| crystal | space group | system | method | theoretical Eg [eV] | observed |
|---|---|---|---|---|---|
| In₅Sb₃ | I4/mmm, no. 139 | - | DFT (r2SCAN) | 0.00 | - |
| cubic HgTe(110) | F-43m, no. 216 | 7.1 Å thick film | HSEsol | 1.29 | bulk HgTe (F-43m): band gap 0 eV (a semimetal, at an unstated temperature) |
| ordered W₀.₅Mo₀.₅O₃ | Pm, no. 6 | - | optB88-vdW | 1.27 | - |
| WS₂ | P6₃/mmc, no. 194 | - | DFT (PBE) | 0.88 | band gap 1.35 eV (2H, single crystal, 300 K, indirect, optical absorption) |
| HfSnO₄ | P2/c, no. 13 | - | HSE06@PBE | 4.93 | - |
| Sb2Te3 | Pnma | sheet, 1 layer | HSE06@PBE | 1.20 | bulk Sb2Te3 (phase not stated): band gap 0.3 eV (thermal gap, slowly crystallized samples; zero gap also reported) |
| Zr₂CN(10-10) | R-3m, no. 166 | 4.7 Å thick film | DFT (LDA) | 0.00 | - |
| ordered SnSi₁.₅Ge₀.₅C₂(11-20) | R3m, no. 160 | 3.4 Å thick film | DFT (r2SCAN) | 0.95 | - |
| ScAgBr₄ | P2/m, no. 10 | free-standing 2D crystal, 1-layer slab | PBE+D3(BJ) | 1.34 | - |
| β-tin Si(001) | - | 8.6 Å thick film | SCC-DFTB (tight binding) | 0.00 | bulk Si (adamantine, Fd-3m): band gap 1.12 eV (300 K) |
| PdAl₂(111) | Fm-3m, no. 225 | 13.7 Å thick film | AM05 | 0.00 | - |
| Al₂BAs₃(11-20) | P3m1, no. 156 | 7.7 Å thick film | DFT (PBE) | 0.85 | - |